Simulation summary

At the r²SCAN+rVV10 level, NbSe3 (P21/m, #11) shows a formation energy of -0.77 eV atom⁻¹.
When Ag2BaGeS4 (I-42m) is measured, the volume is 23.36 Å³/atom (diffraction). At the r²SCAN+rVV10 level, Ag2BaGeS4 (I222, #23) (NSP calculation) shows a mean atomic volume of 23.3 Å³ per atom.
According to r2SCAN, In7AlAs8 (F-43m) has a bulk modulus of 60 GPa.
According to r2SCAN, the neutral N vacancy in AlIn3N4 (Cm, #8) has a change in total cell magnetization due to one vacancy of 0.00 μ_B.
At the r2SCAN level, Be2GeO4 (R-3, #148) shows a mean atomic volume of 9.4 Å³ per atom.
According to r²SCAN+rVV10, the neutral Cd vacancy in Cd3HgSe4 (P-43m, #215) has a change in total cell magnetization due to one vacancy of 0.00 μ_B.
At the r2SCAN level, NiO3Si (C2/c, #15) shows a mean atomic volume of 10.7 Å³ per atom.
According to r²SCANh, MgN5Ti4 (I4/m, #87) has a mean atomic volume of 9.4 Å³ per atom.
In the lab, Mg2O4Sn (spinel, Fd-3m) shows a density of 4.864 g/cm³ (X-ray density). According to r2SCAN, inverse spinel Mg2O4Sn (Imma, #74) has a density of 4.76 g/cm³, an energy above the lowest-energy combination of other phases of 10 meV per atom and a cohesive energy of 5.08 eV atom⁻¹.
According to PBE0, Mg8MnO32P8Sr3 (P-3, #147) (remark: the magnetic order is undecided) has a magnetic moment of 0.10 Bohr magnetons per atom.
According to r2SCAN, a (302) slab of As2Pt2Sr (P21/c, #14) has a work function of 3.82 eV.
According to r2SCAN, a (301) slab of Rh8Ti (I4/mmm, #139) has an adsorption energy of intact CH4 (r²SCAN) of -0.13 eV.
According to G0W0 from r²SCAN, SiAs4Te8 (F-43m) (start: r²SCAN) has a lowest direct Eg^QP (G0W0 from r2SCAN) of 1.32 eV and a lowest direct bandgap relative to the fundamental bandgap (one-shot GW from r2SCAN) of 0.68 eV.
At the the study of a defect (r²SCAN+rVV10, against HSE06's band edges) level, Li on Be's site in CdBe4Te5 (I-4m2) shows a mid-gap defect formation energy in the most favourable chemical-potential limit of -0.28 eV.
At the r2SCAN level, a (100) slab of In3Mo15Se19 (P21/m, #11) shows a DFT-r2SCAN adsorption energy of atomic hydrogen of 0.10 eV.
At the r²SCAN+U level, MnTe2O5 (P42/nbc) shows a calculated direct gap Eg^dir of 2.33 eV.